{"compound": "dhcp aluminum", "method": "MACE-MPA-0 (machine-learned potential)", "atomic volume [Å³ per atom]": 16.5, "experimental value": "Al (Fm-3m): volume 16.41 Å³/atom (diffraction)"}
{"compound": "PbFe2TiO6", "space_group": "R3", "system": "on the lattice of BaFe2TiO6", "method": "PBE+U", "remark": "doubtful", "mh* (harmonic average over directions) [m0]": 1.823}
{"compound": "Ba3SnO4", "system": "sheet", "method": "DFT (PBEsol)", "remark": "doubtful", "electron affinity (EA) [eV]": 2.93}
{"compound": "PbCaHfSnO6", "space_group": "F-43m", "method": "DFT (PBEsol)", "remark": "without LO-TO splitting", "highest-frequency Γ mode without LO–TO splitting [1/cm]": 852}
{"compound": "BaSrGe₂O₆", "space_group": "P4/mmm", "method": "r2SCAN meta-GGA", "bulk elastic modulus [GPa]": 181}
{"compound": "Ga4Sb3Bi", "space_group": "P-4m2", "method": "SevenNet-l3i5 (machine-learned potential)", "lowest optical phonon frequency at Γ (imaginary shown as negative) [1/cm]": 38.19}
{"compound": "HfTa₂Nb₂N₅", "space_group": "I4mm", "system": "(001) plane strained biaxially by +1.5%", "method": "DFT (PBE)", "remark": "doubtful", "near-Fermi-level density of states (DOS, window half-width ≈ 0.2 eV) [states/eV per atom]": 0.393, "E_strained − E_unstrained [meV/atom]": 11.25}
{"compound": "Cs₂InAlCl₆", "space_group": "Fm3̄m", "method": "HSE06@PBE", "theoretical direct band gap [eV]": 3.950}